Computed values

When GeNb₂SiSb₂ (space group P-4m2, #115) is calculated with DFT (PBEsol), the formation enthalpy is -0.46 eV atom⁻¹.
When TaZrCrRu (space group P4mm) is calculated with WC, the mean atomic volume is 15.8 Å^3/atom.
When La2Ti2O7 (space group C2/m) is calculated with r2SCAN meta-GGA, the mean atomic volume is 16.5 Å^3/atom. When La2Ti2O7 (P21) is measured, the volume is 12.65 Å³/atom (diffraction).
We ran PET-OMAD-S (machine-learned potential) on ScGaSe₂Te (space group Imm2, #44) and found that its mean atomic volume is 25.1 Å^3/atom.
We ran ωB97X on Pb₄SSe₂Te (space group P4/mmm, #123) and found that its calculated Eg^dir is 4.227 eV.
When WMoS4 (space group P-6m2) is calculated with HSE06+D3(BJ), the calculated energy band gap is 1.37 eV. In the lab, WMoS4 (alloy, P63/mmc) shows a band gap of 1.4 eV (photoluminescence at ambient conditions).
When V2GeN (space group P63/mmc) is calculated with PET-OMat-S (machine-learned potential), the mean atomic volume is 11.8 Å^3/atom.
We ran DFT (PBEsol) on NaBaLaBr₆ (space group P3, #143) and found that its static dielectric constant is 10.1.
We ran DFT-LDA on SiGe₇ (space group P-4m2, #115) (-2% strain applied along the [110] axis) and found that its strain energy per atom is 2.769 meV/atom and its σ (uniaxial, tension positive) is -1.898 GPa.
When BaSr₂As₂ (space group P-3m1, #164) is calculated with DFT (PBEsol), the bulk modulus B0 is 30 GPa.
When PdS₆F₂ (space group C2/m, #12) is calculated with r2SCAN+rVV10, the ρ is 3.203 g cm⁻³, the mean nearest-neighbor separation is 2.022 Å, the lattice parameter a is 7.999 Å, the b is 11.28 Å, the cell parameter along the c axis is 4.086 Å and the β angle of the conventional unit cell is 108.8 degrees.
When Cs₃KI₄ (space group Cmmm, #65) is calculated with DFT (PBEsol), the average electron effective mass is 0.34 mₑ.
When MgCu₂Ga (space group P4/mmm, #123) is calculated with AM05 (remark: without LO-TO splitting), the top zone-centre optical mode is 305 cm-1.
We ran DFT-LDA on Cd₄ZnHgSe₆ (space group Cm, #8) and found that its mean atomic volume is 26.6 Å^3/atom.
We ran r2SCAN meta-GGA on CuTeF₆ (space group Fm-3m, #225) and found that its ρ is 3.776 g cm⁻³, its mean nearest-neighbor separation is 2.028 Å, its lattice parameter a is 8.127 Å and its mean distance d_avg of the 6 nearest atoms from the Cu site is 2.027 Å.
When ScGe₂SbSe₂S₃ (space group Cm, #8) is calculated with PET-OMat-S (machine-learned potential) (remark: doubtful: the cell and its end members may not have kept one structure), the E_mix (ref. ScGe₂SbSe₅ and ScGe₂SbS₅, both Cm) is 4.273 meV/atom.
We ran GFN1-xTB (tight binding) on Al₃PAs₂ (space group P3m1, #156) (-1% strain applied along the [1-100] axis) and found that its strain energy per atom is 0.582 meV/atom and its σ (uniaxial, tension positive) is -0.865 GPa.
We ran r2SCAN+D4 on BaCdOSe (space group P6₃mc, #186) ((0001) in-plane biaxial strain of +1.5%, no out-of-plane cell relaxation) (remark: without LO-TO splitting) and found that its top zone-centre optical mode is 505 cm-1.
When ScCoMnGe₂ (space group F222, #22) is calculated with HSE06 hybrid DFT, the calculated energy band gap is 0.00 eV.
When Sn3Ge4C (space group P3m1) is calculated with HISS, the mean atomic volume is 23.4 Å^3/atom.
When CrMn₂Ni (space group Fm-3m, #225) (biaxial ε∥ = +3.6%, (001) plane) is calculated with PET-OMat-S (machine-learned potential), the lowest optical-branch frequency at the BZ center (negative for an imaginary mode) is 172.0 cm-1.
We ran PBEsol+U on Sr₂Cr₂OTe₂F₂ (space group I4/mmm, #139) (at 12 GPa) and found that its total magnetic moment per atom is 0.89 Bohr magnetons per atom.
When CsK2Ag3Sb2 (space group R-3m) is calculated with r2SCAN+D3(BJ)-ATM (remark: doubtful), the directional harmonic mean hole mass ⟨1/mh*⟩⁻¹ is 0.561 mₑ.
We ran rVV10 on H₆O₂ICl (space group R3m, #160) and found that its calculated energy band gap is 4.10 eV.